Simulation summary

| formula | symmetry | system | functional | result | experimental value |
|---|---|---|---|---|---|
| WC-type NTa | - | - | PBEsol | a 2.924 Å; lattice constant c 2.871 Å; density 15.23 g/cm^3; avg. NN distance r_NN 2.216 Å; smallest separation between any tantalum atom and another atom 2.216 Å | a = 2.925, c = 2.876 Å (δ, WC type, N-deficient, TaN0.80-TaN0.90); NTa (phase not stated): density 13.7 g/cm³ (bulk) |
| antifluorite K2S | - | uniaxial strain ε = +1% along [111] | PBEsol | a 7.353 Å; density 1.842 g/cm^3; avg. NN distance r_NN 3.178 Å; minimum first-shell distance around K 3.178 Å; longest K bond length in the first coordination shell 3.203 Å; mean lateral strain ε_lat -0.303 % | unstrained K2S (C1 (antifluorite), Fm-3m): density 1.805 g/cm³; unstrained K2S (antifluorite, Fm-3m): a = 7.391 Å |
| α-Pt2Si | - | under 7.5 GPa pressure | r²SCAN | a 3.915 Å; lattice constant c 5.873 Å; density 15.43 g/cm^3; avg. NN distance r_NN 2.447 Å; minimum first-shell distance around Si 2.447 Å; longest Si bond length in the first coordination shell 2.447 Å | Pt2Si (I4/mmm) at ambient pressure: a = 3.933, c = 5.91 Å, density 16.268 g/cm³ (X-ray) |
| Ti2AlC MAX phase | P63/mmc | at 10 GPa | PBEsol | a 2.980 Å; lattice constant c 13.34 Å; density 4.363 g/cm^3; avg. NN distance r_NN 2.244 Å; minimum first-shell distance around Ti 2.062 Å; longest Ti bond length in the first coordination shell 2.062 Å | Ti2AlC (211 MAX phase, P63/mmc) at ambient pressure: density 4.1 g/cm³; Ti2AlC (P63/mmc) at ambient pressure: a = 3.04, c = 13.6 Å (powder, XRD) |
| delta′-NNb | P63/mmc, #194 | +1.2% (0001) biaxial strain | PBEsol | a 2.994 Å; lattice constant c 5.473 Å; density 8.358 g/cm^3; avg. NN distance r_NN 2.204 Å; minimum first-shell distance around N 2.204 Å; longest N bond length in the first coordination shell 2.204 Å | unstrained NNb (δ', hexagonal, P63/mmc): a = 2.965, c = 5.535 Å; unstrained NNb (δ, cubic, B1 (rock-salt), Fm-3m): density 8.47 g/cm³ (calculated from X-ray lattice constants) |
| CCaN2 | R-3m, #166 | - | PBEsol | a 3.657 Å; lattice constant c 14.77 Å; density 2.333 g/cm^3; avg. NN distance r_NN 1.536 Å; minimum first-shell distance around C 1.235 Å; longest C bond length in the first coordination shell 1.235 Å | a = 3.68, c = 14.88 Å (F5_1 type), density 2.29 g/cm³ (given as specific gravity) |
| CaO | - | - | PBEsol | a 4.768 Å; density 3.436 g/cm^3; avg. NN distance r_NN 2.384 Å; minimum first-shell distance around Ca 2.384 Å; longest Ca bond length in the first coordination shell 2.384 Å | a = 4.81 Å (powder, X-ray diffraction), density 3.34 g/cm³ (cubic, 298 K) |
| half-Heusler BiMgNi | - | - | PBEsol | a 6.177 Å; density 8.228 g/cm^3; avg. NN distance r_NN 2.675 Å | a = 6.162 Å (MgAgAs type) |
| La2O2Se | P-3m1, #164 | uniaxial strain ε = +0.75% along [0001] | PBEsol | a 4.037 Å; lattice constant c 7.147 Å; density 6.400 g/cm^3; avg. NN distance r_NN 2.543 Å; minimum first-shell distance around O 2.401 Å; longest O bond length in the first coordination shell 2.414 Å | unstrained La2O2Se (P-3m1): a = 4.07, c = 7.124 Å (diffraction) |
| Al | Fm-3m | at 12 GPa | PBEsol | a 3.867 Å; density 3.099 g/cm^3; avg. NN distance r_NN 2.734 Å; minimum first-shell distance around Al 2.734 Å; longest Al bond length in the first coordination shell 2.734 Å; dilatation ΔV/V -10.62 % | Al (Fm-3m) at ambient pressure: a = 4.05 Å; Al (fcc, Fm-3m) at ambient pressure: density 2.7 g/cm³ |
| Mg3Sb2 | P-3m1 | -1.5% uniaxial strain along [11-20] | PBEsol | a 4.564 Å; lattice constant c 7.198 Å; density 4.093 g/cm^3; avg. NN distance r_NN 2.864 Å; minimum first-shell distance around Mg 2.817 Å; longest Mg bond length in the first coordination shell 3.243 Å | unstrained Mg3Sb2 (P-3m1): a = 4.57, c = 7.22 Å; unstrained Mg3Sb2 (hexagonal, P-3m1): density 3.99 g/cm³ (298 K) |
| Rh | Fm-3m | - | r²SCAN | a 3.805 Å; density 12.41 g/cm^3; avg. NN distance r_NN 2.690 Å; average distance from Rh to its 12 nearest neighbors 2.690 Å | a = 3.805 Å (fcc), density 12.44 g/cm³ (fcc, 293 K) |